First-principles data

We ran r2SCAN on orthorhombic KAu4Sn6 (Fddd) and found that its volume is 25 Å³ per atom. Measurements on it find a volume of 23.98 Å³/atom (293 K, diffraction). We ran r2SCAN on tetragonal Tl7Bi(114) surface (I4/mmm) (remark: on (114), next to Bi and Tl) and found that its barrier to splitting gaseous H2 in r2SCAN is 1.797 eV and its transition-state energy for splitting H2 in r2SCAN is 1.80 eV. We ran RPBE on hexagonal NiPdSi(11-21) surface (P-62m) (remark: on the NiSi side of (11−21), nearest to Ni) and found that its barrier to splitting gaseous H2 in RPBE is 0.05 eV, its barrier to splitting adsorbed H2 in RPBE is 0.34 eV, its transition-state energy for splitting H2 in RPBE is 0.05 eV and its energy of H2's fragments side by side in RPBE is -0.24 eV. When orthorhombic Dy2HfO5 (Cmcm) is calculated with r2SCAN, the volume is 15 Å³ per atom. When the (110) surface of löllingite (iron diarsenide) (NSP calculation) is calculated with r2SCAN, the surface energy is 1.7 J/m². When trigonal PmTiSbO6 (P312) is calculated with HSE06 (remark: 4f levels left out), the calculated least direct gap is 4.88 eV. We ran G0W0 with the Bethe-Salpeter equation (from r2SCAN) on HoTa3O9 (P21/m) (remark: 4f levels left out) and found that its energy of the lowest direct exciton by G0W0 and the Bethe-Salpeter equation is 4.73 eV and its calculated binding energy of the exciton that the optical gap counts is 0.67 eV. When orthorhombic barium indate is calculated with G₀W₀@r2SCAN, the calculated band gap by G0W0 is 2.58 eV. When Ba2In2O5 (Ima2) is measured, the optical gap is 2.94 eV (at an unstated temperature, by diffuse reflectance spectroscopy, on a polycrystal). When tetragonal Ta2V3Si3 (I4cm) is calculated with r2SCAN, the shear modulus is 140 GPa and the Young's modulus is 344 GPa. When LuW7S16 (R3m) is calculated with HSE06+D3 (remark: the magnetic order is undecided), the net magnetic moment is 0.0 μB per atom. When rhombohedral Y16BiHf15O56 (R-3m) is calculated with r2SCAN, the volume is 13 Å³ per atom. When monoclinic Cs12Hg11ZnSb12Se36(10-1) surface (Cm) is calculated with r2SCAN, the surface energy is 0.2 J/m². We ran r2SCAN on tetragonal Hf2MoSi2(210) surface (P4/mbm) and found that its work function is 4.3 eV. We ran evGW0 on Ag2AlBO4 (I-4) and found that its calculated band gap is 3.2 eV. When cubic HfZn(110) surface (Pm-3m) is calculated with r2SCAN, the adsorption energy of whole N2 in r2SCAN is -1.66 eV. We ran r2SCAN on rhombohedral Hf3Ru4In(0001) surface (R-3m) and found that its surface energy is 2.3 J/m².